formula	space group	case	theory	result	experimental value
ordered Ga0.5Al0.5As	P3m1	(0001) biaxial strain, ε_∥ = +1.5%, ε_⊥ = 0	PET-MAD-S 1.6 (machine-learned potential)	energy difference ΔE with respect to the unstrained lattice 5.300 meV/atom; average in-plane normal stress (+ tensile, − compressive) 2.396 GPa	-
ZrS	Cmcm	-	DFT-r2SCAN	D(E) averaged from about 0.4 eV below to about 0.4 eV above E_F 0.391 states/eV per atom; highest Gamma-point phonon wavenumber of the calculated cell 340.0 cm^-1	-
rock-salt CdO	-	-	DFT (LDA)	mean atomic volume 12.6 Å³/atom	volume = 12.94 Å³/atom (diffraction)
BaLiSb	P4/nmm	-	PET-MAD-S 1.6 (machine-learned potential)	mean atomic volume 30.9 Å³/atom	BaLiSb (P63/mmc): volume = 31.22 Å³/atom (293 K, diffraction)